Computed values

EAM (force field) run on Au, [001] axis strained uniaxially by -0.8% finished: energy relative to the unstrained cell = 0.141 meV/atom, uniaxial stress, positive in tension = -0.314 GPa
PBE+D3(BJ) run on Sb2S3 in Pnma, [010] axis strained uniaxially by +0.75% (remark: without LO-TO splitting) finished: highest zone-center phonon frequency = 324 cm-1
GGA-PBE run on Pb3C2Ge in I-4m2 finished: formation energy = 1.14 eV/atom
GGA-PBEsol run on SnGe2S2O4 in P1 finished: formation energy = -1.15 eV/atom
GGA-PBE run on Ag3Cu3Sn2 in Pmm2 finished: density of states within about 0.2 eV of the Fermi level = 0.264 states/eV per atom
r²SCAN run on ordered Zr0.5Ti0.5N in C2/m, [001] axis strained uniaxially by -1.5% finished: volume = 10.8 Å³/atom
GGA-PBE run on TaSiCSn in Pmm2 finished: density of states within about 0.2 eV of the Fermi level = 0.540 states/eV per atom, mean Fermi velocity = 3.782 10⁵ m/s
GGA-PBE run on HfZr2O6 in I4/mmm finished: calculated smallest direct gap = 3.505 eV
RPBE+D3 run on ordered KCl0.75Br0.25 in R-3m, +3% (0001) biaxial strain, out-of-plane dimension fixed finished: calculated band gap = 4.91 eV
LDA run on rutile TiO2 in P42/mnm finished: energy relative to the Pbca structure = 9.76 meV/atom
PBE+D3(BJ) run on RbBiO2 in C2/c finished: calculated smallest direct gap = 2.023 eV
GGA-PBEsol run on NiSi in Pmmn, [010] axis strained uniaxially by +1.2% finished: lattice constant a = 2.924 Å, lattice constant b = 3.311 Å, lattice constant c = 4.676 Å, density = 6.368 g/cm³, mean distance to the nearest neighbour = 2.332 Å, shortest distance from Si to its first shell of neighbours = 2.332 Å; vs observed: NiSi (Pmmn): a = 3.027 Å (powder XRD, on the paper's own axes); unstrained NiSi (B31 (MnP type), Pnma): density = 5.86 g/cm³
PET-OMAD-S+D3(BJ) (machine-learned potential) run on La2TaSbO8 in Cm, (010)-plane biaxial strain: -1% finished: energy relative to the unstrained cell = 1.596 meV/atom, mean in-plane stress, positive in tension = -1.762 GPa
GGA-PBE run on W3MoGe3Si5 in Cm, -1.6% uniaxial strain along [001] finished: longest distance from W to its first shell of neighbours = 2.721 Å, mean transverse strain = 0.243 %
LDA run on MgGe2HfO5 in P3m1 (remark: doubtful: it includes the strain energy of another functional's geometry) finished: formation energy = -2.22 eV/atom
LDA run on R8 Si, under 7.5 GPa finished: calculated band gap = 0.00 eV; vs observed: Si (diamond structure, Fd-3m) at ambient pressure: band gap = 1.12 eV
GGA-PBE run on AlIn in P-6m2 finished: calculated band gap = 0.00 eV
GGA-PBEsol run on C15 CaAl2, (001)-plane biaxial strain: +1% finished: volume = 21.2 Å³/atom; vs observed: unstrained CaAl2 (Fd-3m): volume = 21.49 Å³/atom (diffraction)
AM05 run on PtNi3Ge2Si2 in Pm finished: density of states within about 0.2 eV of the Fermi level = 0.295 states/eV per atom
GGA-PBE run on ordered YSc0.5In0.5N2 in R-3m finished: volume = 13.5 Å³/atom
revPBE run on Ce2TeI2, sheet finished: density of states within about 0.2 eV of the Fermi level = 2.457 states/eV per atom, spin polarisation near the Fermi level = 80.83 %, largest spin moment on one atom = 1.005 μB
RPBE run on In2O3 in P3121, (11-20)-plane biaxial strain: -1% (remark: doubtful) finished: hole mass (harmonic mean over directions) = 2.019 m_e
PBE+D3(BJ) run on ordered Cd0.5Zn0.5Te in P-4m2, (110)-plane biaxial strain: +2.4% finished: calculated band gap = 0.70 eV
vdW-DF-cx run on TiPt3Si3Ge in Pm finished: volume = 15.8 Å³/atom
LDA run on CoTa2O6 in P42/mnm, spins ferromagnetic finished: net magnetic moment = 0.33 μB/atom
LDA run on MnSnN2 in P3m1, (0001)-plane biaxial strain: -0.75% finished: density of states within about 0.2 eV of the Fermi level = 0.496 states/eV per atom, spin polarisation near the Fermi level = -35.80 %, largest spin moment on one atom = 2.025 μB
GGA-PBEsol run on V8Al2C3N3 in P3m1 finished: density of states within about 0.4 eV of the Fermi level = 0.586 states/eV per atom
PW91 run on ZnO finished: hole mass (harmonic mean over directions) = 0.483 m_e; vs observed: hole mass = 0.59 m_e (wurtzite)
PET-MAD-S 1.6 (machine-learned potential) run on TiMoN2 in P-3m1 (remark: without LO-TO splitting) finished: highest zone-center phonon frequency = 553 cm-1
MACE-MPA-0 (machine-learned potential) run on ordered NiGe0.5Si0.5 in P21/m (remark: without LO-TO splitting) finished: highest zone-center phonon frequency = 355 cm-1
MACE-MPA-0 (machine-learned potential) run on ordered Sn0.2Ge0.8 in R3m finished: lowest optical phonon at the zone centre (negative if imaginary) = 37.02 cm⁻¹
r²SCAN run on tetragonal WB, [110] axis strained uniaxially by -2% finished: lattice constant a = 3.104 Å, lattice constant c = 17.03 Å, density = 15.76 g/cm³, mean distance to the nearest neighbour = 2.078 Å, shortest distance from B to its first shell of neighbours = 1.876 Å, longest distance from B to its first shell of neighbours = 1.876 Å; vs observed: unstrained WB (I41/amd): density = 15.2 g/cm³ (298 K); unstrained WB (α-MoB type, tetragonal, I41/amd): a = 3.115, c = 16.92 Å